B<sub>2</sub>NP(11-20) surface in R3m, 7.2 Å thick film / DFT (LDA) / ionisation energy: 5.19 eV
InAs (indium arsenide), film, in (110) orientation,, film thickness ~11 Å / DFT-PBE / ionisation energy: 4.84 eV
rocksalt strontium telluride(110) surface in Fm-3m, 9.5 Å thick film / HSE06+D3(BJ) / ionisation energy: 4.77 eV
ordered Ge<sub>0.5</sub>Sn<sub>0.5</sub>S<sub>0.5</sub>Te<sub>0.5</sub>(11-20) surface in R3m, 6.3 Å thick film / DFT (LDA) / ionisation energy: 5.03 eV
Ga<sub>2</sub>AlN<sub>3</sub>(11-20) surface in P3m1, 9.5 Å thick film / HSE06@PBE / ionisation energy: 6.61 eV
Ge5Si in I-4m2, (100) surface, 4.0 Å film, hydrogen-capped / DFT-PBE / ionisation energy: 4.96 eV
Ge<sub>2</sub>BiSb<sub>3</sub>Te<sub>8</sub> in Cm, free-standing 2D crystal, 1-layer-thick film / r2SCAN+rVV10 (remark: doubtful) / ionisation energy: 4.73 eV
alpha-tin selenide in Pnma, free-standing 2D crystal, number of layers: 4 / DFT (LDA) / ionisation energy: 4.64 eV; vs experiment: SnSe (orthorhombic (GeS-type, Pnma)): ionisation energy = 4.92 eV ((100) face, XPS secondary cut-off)